How well do first-principles methods describe cubic RbCdF3?

Debye temperature
- calculated, SevenNet-0 (machine-learned potential): 276.9 K
- calculated, PBEsol: 286.5 K
- calculated, LDA+U: 298.5 K
- calculated, r2SCAN: 299 K
- expt.: 294.5 K (perovskite (cubic), 298 K, from elastic constants, from room-temperature elastic constants, Hill average)

C11
- calculated, LDA+U: 146.4 GPa
- calculated, r2SCAN: 124.8 GPa
- calculated, SevenNet-0 (machine-learned potential): 98.91 GPa
- calculated, PBEsol: 116.8 GPa
- expt.: 109.6 GPa

Lattice constant a
- calculated, PBEsol: 4.42 Å
- calculated, PBE: 4.5 Å
- calculated, r2SCAN: 4.428 Å
- calculated, HSE06: 4.457 Å
- expt.: 4.398 Å

Poisson's ratio
- calculated, LDA+U: 0.341
- calculated, r2SCAN: 0.32
- calculated, SevenNet-0 (machine-learned potential): 0.32
- calculated, PBEsol: 0.328
- expt.: 0.316 (cubic perovskite, 298 K, Hill average of single-crystal elastic constants, ultrasonic pulse)

Density
- calculated, PBE0: 4.83 g/cm³
- calculated, PBE: 4.643 g/cm³
- calculated, PBEsol: 4.895 g/cm³
- calculated, r2SCAN: 4.92 g/cm³
- calculated, HSE06: 4.78 g/cm³
- expt.: 4.971 g/cm³ (perovskite (cubic), 298 K, X-ray)

Transverse speed of sound
- calculated, r2SCAN: 2.318 km/s
- calculated, SevenNet-0 (machine-learned potential): 2.189 km/s
- calculated, LDA+U: 2.267 km/s
- calculated, PBEsol: 2.214 km/s
- expt.: 2.274 km/s (cubic perovskite, 298 K, Hill average of single-crystal elastic constants, ultrasonic pulse)